First-principles data

DFT (PBE) predicts that TaSbSe5 (I4mm) has a density of states within about 0.2 eV of the Fermi level of 0.432 states/eV per atom.
PW91 gives ordered Ta0.5Nb0.5N (P-6) (remark: doubtful: it includes the strain energy of another functional's geometry) a formation energy of -1.21 eV/atom.
revPBE gives LiLaSn2O6 (I-42m) (remark: doubtful: it includes the strain energy of another functional's geometry) a formation energy of -1.90 eV/atom.
Measurements on unstrained SiC (cubic, F-43m) find a smallest direct gap of 6.0 eV (300 K). GW (G₀W₀@PBE) gives wurtzite SiC ((0001)-plane biaxial strain: +0.75%) a theoretical smallest direct gap of 4.853 eV.
hybrid DFT (HSE06) gives WSnSe4 (P-6m2) a theoretical band gap of 0.00 eV.
DFT (LDA) predicts that YHF (F-43m) (under an applied pressure of 4 GPa) has a density of states within about 0.2 eV of the Fermi level of 0.371 states/eV per atom and a mean Fermi velocity of 4.773 10⁵ m/s.
DFT (PBEsol) predicts that MgCdCu2O4 (Pm) (Pm order with 62% unlike pairs) has a largest spin moment on one atom of 0.511 μB and an energy relative to the Pm order with 46% unlike pairs of -0.338 meV/atom.
DFT (r2SCAN) predicts that AlGa3AsP3 (R3m) has a volume of 21.1 Å³/atom.
DFT (PBEsol) predicts that MgCdHF3 (Cmcm) has a volume of 12.5 Å³/atom.
DFT (PBEsol) predicts that Pb2Hg3SeTe4 (Imm2) (under +3.6% shear between [001] and [100]) has a mean distance to the nearest neighbour of 2.807 Å, a shortest distance from Te to its first shell of neighbours of 2.787 Å and a longest distance from Te to its first shell of neighbours of 3.378 Å.
DFT (PBEsol) gives MoMn (Cmmm) a density of states within about 0.2 eV of the Fermi level of 0.982 states/eV per atom, a mean Fermi velocity of 4.311 10⁵ m/s, a spin polarisation near the Fermi level of 39.72 % and a largest spin moment on one atom of 1.520 μB.
GLLB-SC gives PbGeBr4 (C2/m) (on the lattice of PbGeCl4) (remark: doubtful) a hole mass (harmonic mean over directions) of 0.910 m_e.
DFT (r2SCAN) predicts that Sn2GeSiO8 (Pm) has a volume of 10.3 Å³/atom.
Experiment gives SnGe3Te4 (alloy, R3m) a shear modulus of 16.5 GPa (resonant ultrasound spectroscopy at room temperature) and a Young's modulus of 42.9 GPa (resonant ultrasound spectroscopy at room temperature). DFT (PBEsol) predicts that SnGe3Te4 (R-3m) has a shear modulus (Hill average) of 39.35 GPa, a Young's modulus (Hill average) of 94.80 GPa, an elastic constant C11 of 102.6 GPa, an elastic constant C12 of 17.44 GPa, an elastic constant C13 of 39.11 GPa and an elastic constant C33 of 84.78 GPa.
DFT (LDA) predicts that GaAl2BN4 (Cm) has an electron effective mass of 0.35 m_e.
revPBE predicts that BaSrTi2O6 (P4/mmm) (remark: doubtful: it includes the strain energy of another functional's geometry) has a formation energy of -3.05 eV/atom.
Measurements on GaSb (F-43m) find a formation enthalpy of -41.9 kJ/mol. DFT (PBEsol) predicts that 2H-GaSb has a formation energy of -0.11 eV/atom.
DFT (PBE) predicts that ordered In0.5Ga1.5O3 (Cm) has a volume of 12.4 Å³/atom.
DFT (PBE) gives MgCdZn2O4 (Amm2) ((001)-plane biaxial strain: -2.4%) a volume of 13.7 Å³/atom.
DFT (PBEsol) gives ordered Cd0.2Zn0.8S (R3m) an electron effective mass of 0.16 m_e.
PBE+D3(BJ) predicts that TaWS2Se2 (P3m1) ((0001)-plane biaxial strain: -1.5%) has a density of states within about 0.2 eV of the Fermi level of 0.437 states/eV per atom, an energy relative to the unstrained cell of 7.378 meV/atom and a mean in-plane stress, positive in tension of -3.955 GPa.
DFT (LDA) gives EuScAl8 (C2/m) (-0.75% uniaxial strain along [010]) a density of states within about 0.2 eV of the Fermi level of 0.530 states/eV per atom, a spin polarisation near the Fermi level of 15.20 %, a largest spin moment on one atom of 6.514 μB, an energy relative to the unstrained cell of 0.165 meV/atom and a uniaxial stress, positive in tension of -0.359 GPa.
DFT (PBEsol) gives a 2D form of InAlO3 (remark: doubtful) an ionization potential of 7.96 eV.
MACE-MPA-0 (machine-learned potential) gives Cu2BaGeO4 (P-3m1) a volume of 16.8 Å³/atom.
SevenNet-l3i5 (machine-learned potential) predicts that ZnGaAlO4 (Imma) ((001)-plane biaxial strain: -1.2%) has an energy relative to the unstrained cell of 2.095 meV/atom and a mean in-plane stress, positive in tension of -2.757 GPa.
DFT (PBEsol) predicts that GaAlO3 (R3) has a density of 5.039 g/cm³, a mean distance to the nearest neighbour of 1.881 Å, a lattice constant a of 4.947 Å and a lattice constant c of 13.50 Å.
SCAN predicts that LiAgGa2Si2 (P-3m1) has a density of states within about 0.2 eV of the Fermi level of 0.179 states/eV per atom.
DFT (PBEsol) predicts that Mg2ZnO3 (P-3m1) (-2.4% biaxial strain in (0001), no Poisson relaxation) has a static dielectric constant of 11.8.
WC gives KNaO (F-43m) a lowest optical phonon at the zone centre (negative if imaginary) of 184.7 cm⁻¹.
rev-vdW-DF2 predicts that LiInO2 (P4/mmm) (under an applied pressure of 10 GPa) has a change in volume of -6.194 %.
r²SCAN+rVV10 predicts that Co2Pd (I4/mmm) has a volume of 12.2 Å³/atom.
DFT (PBEsol) predicts that InGaNSb (Pmm2) (remark: doubtful: it includes the strain energy of another functional's geometry) has a formation energy of 0.10 eV/atom.